Simulation summary

Calculations on ordered Sc0.5Al0.5N (P-3m1) with DFT (PBEsol) yield a volume of 9.7 A^3/atom.

With DFT (PBEsol), we obtain for GaAlNAs (P3m1) (under biaxial strain of +1% in the (0001) plane) a D(E) averaged from about 0.2 eV below to about 0.2 eV above EF of 0.132 states/eV per atom, an elastic strain energy of 1.883 meV atom⁻¹, a direction-averaged in-plane stress σip (positive for tension) of 1.709 GPa and a Fermi velocity averaged over the Fermi surface of 3.871 10⁵ m/s.

Calculations on LiCuClBr (P3m1) with GW (G0W0 from PBE) yield a computed min. direct gap of 2.602 eV.

Calculations on a sheet of ReNbS2Te2 (+2.4% biaxial strain in its plane) with hybrid DFT (HSE06) yield a computed band gap of 0.98 eV.

Calculations on AlB3As4 (P-43m) with GFN1-xTB (tight binding) yield a computed band gap of 0.26 eV.

With RPBE, we obtain for B2 NiMn a magnetic moment of 2.23 μB per atom.

With BLYP, we obtain for BaMnSn2 (I4/mmm) a computed band gap of 0.00 eV.

With DFT (PBEsol), we obtain for a sheet of ordered MoS1.5Se0.5 (remark: doubtful) an IP of 5.97 eV.

As measured, unstrained SiO2 (β-quartz, P6222) has a = 5.01, c = 5.47 Å and a density of 2533 kg/m³ (high-temperature phase). Calculations on high quartz (SiO2) (under biaxial strain of -2% in the (0001) plane) with DFT (PBE) yield an a of 5.005 Å, a length of lattice vector c of 5.718 Å, a ρ_calc of 2.413 g cm⁻³, a mean nearest-neighbor separation of 1.618 Å, a shortest center-to-vertex distance in the O coordination polyhedron of 1.618 Å and a longest O–X distance (X = first-shell neighbor) of 1.618 Å.

When GaP (F-43m) is measured, the volume is 20.24 Å³/atom (diffraction). Calculations on wurtzite GaP (P63mc) with DFT (r2SCAN) yield a volume of 20.3 A^3/atom.

Calculations on ordered Sn0.5Si0.5O2 (P21/c) (pressure: 4 GPa) with DFT (PBEsol) (remark: without LO-TO splitting) yield an ω_max(Γ) of 840 1/cm.

With DFT (PBEsol), we obtain for CdSiN2 (P-6m2) (in the ZnSiN2 lattice) a D(E) averaged from about 0.2 eV below to about 0.2 eV above EF of 0.416 states/eV per atom and a Fermi velocity averaged over the Fermi surface of 4.204 10⁵ m/s.